AgAu$_3$In$_2$Y$_6$ (space group I4mm, tetragonal) / DFT (PBEsol) / enthalpy of formation -0.68 eV atom⁻¹
AuCu$_2$S$_4$Sb (space group I$\bar{4}$2m, tetragonal), +1% uniaxial deformation along [001] / r2SCAN meta-GGA / average DOS within approximately ±0.2 eV of the Fermi level 0.094 states/eV per atom / total energy per atom referenced to zero strain 0.270 meV atom⁻¹ / σ (uniaxial, tension positive) 0.393 GPa
MnP$_2$RuY (space group I$\bar{4}$m2, tetragonal) / HSE06 hybrid DFT / atomic volume 14.7 Å^3/atom
AlCu$_2$Mo (space group P4mm, tetragonal) / HSE03 / average DOS within approximately ±0.2 eV of the Fermi level 0.353 states/eV per atom / average electron speed at the Fermi level 5.576 10⁵ m/s
FrInS$_2$ (space group C2/c, monoclinic) / DFT (PBEsol) / hole eff. mass (directional harmonic avg.) 1.263 m_0
IrCoSi2 (space group P21) / optB88-vdW / computed E$_{gap}$ 0.00 eV
CePdBi (space group P63/mmc) / PET-OMat-S (machine-learned potential) / atomic volume 26.1 Å^3/atom
GaMn$_4$Si$_4$Zn$_3$ (space group Amm2, orthorhombic) / HSE06 hybrid DFT (remark: doubtful) / enthalpy of formation 0.01 eV atom⁻¹
Cu$_4$W (space group C2/m, monoclinic) / optB88-vdW / atomic volume 13.1 Å^3/atom
Ge$_9$Si$_2$Sn (space group P3m1, trigonal) / r2SCAN meta-GGA / atomic volume 23.2 Å^3/atom
CsPbBr3 (space group R-3c) / HSE06 hybrid DFT / lattice constant a 8.456 Å / c-axis lattice parameter 20.12 Å / density ρ 4.637 g/cc / mean nearest-neighbour (NN) spacing 3.146 Å / min. Pb–1NN distance 3.009 Å / maximum first-shell Pb–neighbour separation r$_{max}$ 3.009 Å [measured: CsPbBr3 (orthorhombic, Pnma): density 4.86 g/cm³]
ClNa$_2$ORb (space group P4/mbm, tetragonal) / r2SCAN meta-GGA / enthalpy of formation -1.58 eV atom⁻¹
GaPtV (space group F$\bar{4}$3m, cubic) / DFT (PBEsol) / atomic volume 16.4 Å^3/atom
FeMn$_4$ (space group I4/m, tetragonal), under an applied pressure of 8 GPa / r2SCAN meta-GGA / magnetic moment 0.00 μ_B/atom
HfO$_6$Ti$_2$ (space group P$\bar{3}$1m, trigonal) / HSE06 hybrid DFT / computed min. direct gap 4.514 eV
F$_6$InNa$_2$Tl (space group R3, rhombohedral), shear strain of +1.5% between the [0001] and [11$\bar{2}$0] directions / HSE06 hybrid DFT / computed E$_{gap}$ 5.24 eV
F$_6$LiMoRb$_2$ (space group Fm$\bar{3}$m, cubic) / LDA (VWN) / magnetic moment 0.30 μ_B/atom
Al3B3As4Sb2 (space group P3m1) / HISS+SOC / computed E$_{gap}$ 0.00 eV
Bi$_2$PdSn (space group Cmmm, orthorhombic) / r2SCAN meta-GGA / density ρ 9.769 g/cc / mean nearest-neighbour (NN) spacing 2.810 Å / lattice constant a 5.911 Å / lattice constant b 8.747 Å / c-axis lattice parameter 4.229 Å / average distance from the Bi site to its 7 nearest neighbors 3.130 Å
Ag$_2$Rb$_2$SeTe (space group P$\bar{6}$m2, hexagonal) / SCAN+rVV10 / enthalpy of formation -0.74 eV atom⁻¹
At$_3$Lu (space group Cmcm, orthorhombic) / HSE06+D3(BJ) / computed min. direct gap 2.763 eV
KLaRbS$_4$Y (space group P2/m, monoclinic) / MACE-MPA-0 (machine-learned potential) / enthalpy of formation -1.89 eV atom⁻¹
LaO$_8$V$_2$Y (space group I$\bar{4}$m2, tetragonal), under an applied pressure of 9 GPa / DFT (PBEsol) / min. optical phonon freq. at Γ (imag. as negative) -71.69 1/cm / mean electronic dielectric constant ε$_∞$ 4.433 / n$_{avg}$ (long-wavelength limit, mean over directions) 2.105 / linear birefringence (e-ray index minus o-ray index) 0.200
AuHf$_2$Ni (space group P4mm, tetragonal) / DFT (PBEsol) / Θ$_D$ (elastic) 266.5 K
Nb$_2$TaW$_3$ (space group Cmm2, orthorhombic) / SOGGA / atomic volume 16.4 Å^3/atom
S$_6$Sb$_3$Sc (space group R$\bar{3}$, rhombohedral) / GW (G₀W₀@HSE06) / computed E$_{gap}$ 2.87 eV
ε-FeSi-type NiSi, -2.4% uniaxial deformation along [001] / DFT (PBEsol) (remark: without LO-TO splitting) / highest-frequency Γ mode without LO–TO splitting 395 1/cm [measured: NiSi (Pnma): highest zone-centre phonon 398 cm⁻¹ (film, Raman scattering at room temperature)]
AlCdSbSe (space group R3m, rhombohedral), under biaxial strain of -3.6% in the (0001) plane / TASK / computed E$_{gap}$ 1.41 eV
AlBaMg (space group I4/mmm, tetragonal) / vdW-DF3-opt2 / average DOS within approximately ±0.2 eV of the Fermi level 0.715 states/eV per atom
Al$_2$AsIn$_2$N$_3$ (space group Pmm2, orthorhombic) / r2SCAN meta-GGA / min. optical phonon freq. at Γ (imag. as negative) 73.61 1/cm
Ag$_2$Al$_2$GaNiTi$_3$ (space group Amm2, orthorhombic) / BLYP (remark: doubtful: it includes the strain energy of another functional's geometry) / enthalpy of formation -0.23 eV atom⁻¹
InAlO3 (space group R3c) / r2SCAN meta-GGA (remark: without LO-TO splitting) / highest-frequency Γ mode without LO–TO splitting 701 1/cm